Computed values

MoAg$_{2}$I$_{4}$O$_{14}$ (space group #15) / revPBE+D3 / cell length a 12.480 Å / b 5.801 Å / lattice parameter c 17.498 Å / interaxial angle β 98.97 °
rock-salt yttrium antimonide / RPBE / cell length a 6.263 Å; vs expt.: a = 6.165 Å (single crystal, 293 K, single-crystal X-ray diffraction)
V$_{2}$GeC MAX phase / r2SCAN0 / cell length a 2.993 Å / lattice parameter c 11.706 Å; vs expt.: a = 3, c = 12.25 Å (MAX phase)
KSi$_{2}$P$_{3}$ (space group #15) / rVV10 / cell length a 10.250 Å / b 10.249 Å / lattice parameter c 21.084 Å / interaxial angle β 96.98 °
zinc-blende CuCl (space group F-43m) / revPBE+D3 / cell length a 5.318 Å; vs expt.: a = 5.42 Å (ZnS type)
Rb$_{2}$Zn$_{3}$Se$_{4}$O$_{12}$ (space group #14) / revPBE / cell length a 14.486 Å / b 7.726 Å / lattice parameter c 15.515 Å / interaxial angle β 95.29 °
chromium difluoride (CrF$_{2}$) (space group #14) / B3LYP / cell length a 3.616 Å / b 4.779 Å / lattice parameter c 5.569 Å / interaxial angle β 121.10 °; vs expt.: a = 3.505 Å (diffraction cell quoted from ICSD 31827, on the paper's own axes)
Cu$_{2}$Mg Laves phase / vdW-DF-cx / cell length a 6.979 Å; vs expt.: a = 7.037 Å (293 K, X-ray diffraction)
KPb2Cl5 (space group P21/c) / optB88-vdW (remark: it relaxed far from the starting structure) / cell length a 8.844 Å / b 7.932 Å / lattice parameter c 12.525 Å / interaxial angle β 90.03 °
chalcopyrite CdSiAs2 (space group I-42d) / HSEsol / cell length a 5.854 Å / lattice parameter c 10.895 Å; vs expt.: a = 5.884, c = 10.882 Å (chalcopyrite, 298 K)
orthorhombic Zn$_{2}$BaAs$_{2}$ / HSE / cell length a 10.056 Å / b 4.248 Å / lattice parameter c 10.904 Å; vs expt.: a = 10.01, b = 4.246, c = 10.91 Å (diffraction, on the paper's own axes)
cubic yttria (space group #206) / SCAN / cell length a 10.597 Å; vs expt.: a = 10.604 Å (cubic, X-ray diffraction)
SmPO4 (space group P21/c) / BLYP / cell length a 6.480 Å / b 7.030 Å / lattice parameter c 8.190 Å / interaxial angle β 125.71 °; vs expt.: b = 6.89 Å (powder X-ray diffraction, on the paper's own axes)
α-FeP4 (space group P21/c) / rev-vdW-DF2 / cell length a 4.616 Å / b 13.676 Å / lattice parameter c 7.004 Å / interaxial angle β 101.55 °
half-Heusler LuPtBi (space group F-43m) / RPBE / cell length a 6.737 Å; vs expt.: a = 6.578 Å (single crystal, X-ray diffraction)
monoclinic molybdenum dioxide / HSE06+D3 / cell length a 5.492 Å / b 4.833 Å / lattice parameter c 5.587 Å / interaxial angle β 119.77 °; vs expt.: a = 5.618, b = 4.867, c = 5.637 Å (monoclinic, powder XRD, on the paper's own axes)
natalyite (VNaSi$_{2}$O$_{6}$) / SCAN / cell length a 9.632 Å / b 8.684 Å / lattice parameter c 5.287 Å / interaxial angle β 106.65 °; vs expt.: a = 9.634, b = 8.741, c = 5.296 Å (on the paper's own axes)
copper aluminate (CuAl$_{2}$O$_{4}$) (space group #227) / BEEF-vdW / cell length a 8.187 Å; vs expt.: a = 8.09 Å (H1_1 (spinel type), diffraction)
CuCd(SeO3)2 (space group P21/c) / revTPSS / cell length a 7.524 Å / b 10.617 Å / lattice parameter c 7.268 Å / interaxial angle β 93.67 °
alpha-copper thiocyanate / rev-vdW-DF2 / cell length a 6.590 Å / b 11.021 Å / lattice parameter c 7.148 Å; vs expt.: a = 6.662, b = 10.994, c = 7.224 Å (diffraction, on the paper's own axes)
Be2C (space group Fm-3m) / BEEF-vdW / cell length a 4.328 Å; vs expt.: a = 4.34 Å (CaF2 type)
α-NiS (space group P63/mmc) / RPBE / cell length a 3.494 Å / lattice parameter c 5.307 Å; vs expt.: a = 9.62 Å (β, hexagonal)
Nb$_{4}$Ba$_{5}$O$_{15}$ (space group #164) / DFT-LDA / cell length a 5.716 Å / lattice parameter c 11.593 Å; vs expt.: a = 5.795, c = 11.788 Å (298 K, diffraction)
EuIrGe3 (space group I4mm) / r2SCAN+D4 / cell length a 4.409 Å / lattice parameter c 10.023 Å; vs expt.: a = 4.43, c = 10.041 Å (tetragonal BaNiSn3-type, powder XRD)